formula, symmetry, case, method, remark, highest phonon wavenumber at q = 0 (without LO–TO splitting) [cm-1], experiment
ordered In₀.₅Al₀.₅ScSb₂, "R3m, no. 160", -, SevenNet-0 (machine-learned potential), without LO-TO splitting, 261, -
Cu₂YLaSe₄, "P3̄m1, no. 164", -, GGA-PBEsol, without LO-TO splitting, 333, -
ordered Si₀.₅Ge₀.₅, "C2/m, no. 12", -, GGA-PBEsol, without LO-TO splitting, 481, "Si0.5Ge0.5 (diamond-type random alloy, Fd-3m): highest zone-centre phonon = 490 cm⁻¹ (film, 300 K, Raman scattering)"
InRuLi₂, "F4̄3m, no. 216", -, SevenNet-l3i5 (machine-learned potential), without LO-TO splitting, 320, -
trimanganese silicide, "Pm3̄m, no. 221", -, SevenNet-0 (machine-learned potential), without LO-TO splitting, 264, -
ordered Sc₀.₂₅Ga₀.₂₅Al₀.₅N, "Cmmm, no. 65", "uniaxial [100] strain of +1.5%, laterally clamped", GGA-PBEsol, without LO-TO splitting, 721, -
InGa2B2Sb5, R3m, -, r²SCAN, without LO-TO splitting, 551, -
PbCdSr₄P₂As₂, "Pm, no. 6", -, MACE-MPA-0 (machine-learned potential), without LO-TO splitting, 289, -
lanthanum tantalate, "Cmc2₁, no. 36", +1.5% isotropic strain within the (100) plane, PET-MAD-S 1.6 (machine-learned potential), without LO-TO splitting, 791, "unstrained LaTaO4 (P21/c): highest zone-centre phonon = 832 cm⁻¹ (polycrystal, 97.5% dense, infrared reflectivity fit)"
ordered In₀.₄Al₀.₆P₀.₄Sb₀.₆, "R3m, no. 160", same cell size and shape as In₂Al₃As₂Sb₃, GGA-PBEsol, without LO-TO splitting, 397, -
ZnSc2O, R3m, on the lattice of MgSc2O, GGA-PBEsol, without LO-TO splitting, 385, -
Ag₃Au, "I4/mmm, no. 139", -1% isotropic strain within the (001) plane, r²SCAN, without LO-TO splitting, 159, -
PdPtAgHf, "Pmmm, no. 47", -, SevenNet-l3i5 (machine-learned potential), doubtful: it relaxed to a cell whose proportions differ from the given one's by over 8%; without LO-TO splitting, 172, -
3R-niobium diselenide, -, -, optB88-vdW, without LO-TO splitting, 268, -
ordered Ga₀.₇₅Al₀.₂₅P₀.₂₅As₀.₇₅, "P3m1, no. 156", -1% isotropic strain within the (0001) plane, PET-OMat-S+D3(BJ) (machine-learned potential), without LO-TO splitting, 382, -
IrPSe, "P2₁3, no. 198", -, HSE, without LO-TO splitting, 431, -
TiSnPtSe6, P312, -, r2SCAN+rVV10, without LO-TO splitting, 239, -
Zn₄O₃S, "I4̄2m, no. 121", -, GGA-PBEsol, without LO-TO splitting, 488, -
WTa₂CN₂, "Pm, no. 6", -, PET-OMAD-S (machine-learned potential), without LO-TO splitting, 756, -
AuSc₂Mg, "P4/mmm, no. 123", -, MACE-MPA-0 (machine-learned potential), without LO-TO splitting, 237, -
YLaCd₄, "F4̄3m, no. 216", -, PET-OMAD-S (machine-learned potential), without LO-TO splitting, 182, -
ordered TiPtGe₀.₅Si₀.₅, "R3m, no. 160", -2% isotropic strain within the (0001) plane, r²SCAN, without LO-TO splitting, 336, -
orthorhombic cadmium stannate, -, shear strain of +2.4% between the [001] and [010] directions, GGA-PBEsol, without LO-TO splitting, 588, -
Rb2AuCl, Cmcm, +1.2% uniaxial strain along [010], PET-OMAD-S (machine-learned potential), without LO-TO splitting, 136, -
Ge₄C, "R3m, no. 160", +3% isotropic strain within the (0001) plane, PET-OMat-S (machine-learned potential), without LO-TO splitting, 598, -
Mo₃Ta₅, "P4/mmm, no. 123", -, EAM (force field), without LO-TO splitting, 206, -
Zn₂Pd₂MgBa, "P3̄m1, no. 164", -, PET-OMat-S (machine-learned potential), without LO-TO splitting, 222, -
fluorite-type SrCl2, Fm-3m, -0.8% uniaxial strain along [110], rev-vdW-DF2, without LO-TO splitting, 187, -
CSi₃, "Pmmn, no. 59", -, HSE, without LO-TO splitting, 825, -
Zr₃Te₂Se, "R32, no. 155", -, LDA, without LO-TO splitting, 242, -
ScK₂RbCl₆, "R3̄, no. 148", "uniaxial [112̄0] strain of +1.5%, laterally clamped", r²SCAN, without LO-TO splitting, 279, -
Pd₃ScMg₂, "P4/mmm, no. 123", under uniaxial strain of +1.5% in the [110] direction, GGA-PBEsol, without LO-TO splitting, 313, -